Simulation summary

formula & symmetry & system & method & WF [eV] & measured \\
\hline
(112̄3) rhombohedral Ta₂V₃Mn surface & R3̄m & spin polarisation off & DFT (PBEsol) & 4.11 & - \\
(0001) trigonal Zr₆O surface & P3̄1m & - & DFT (r2SCAN) & 4.02 & - \\
(112̄0) trigonal MnFe₄Ga surface & P3m1 & - & DFT (r2SCAN) & 4.46 & - \\
(130) orthorhombic Zr₄CuN₂ surface & Cmcm & - & DFT (r2SCAN) & 3.54 & - \\
(105) tetragonal VCu₂ surface & I4/mmm & - & DFT (r2SCAN) & 4.19 & - \\
Nb & Im-3m & (310) surface & r2SCAN+rVV10 & 3.81 & work function = 4.18 eV ((310) face) \\
(101) orthorhombic LaTiN₂ surface & Pmmn & - & DFT (r2SCAN) & 2.57 & - \\
(101) orthorhombic YPtGa surface & Pnma & - & DFT (r2SCAN) & 3.24 & - \\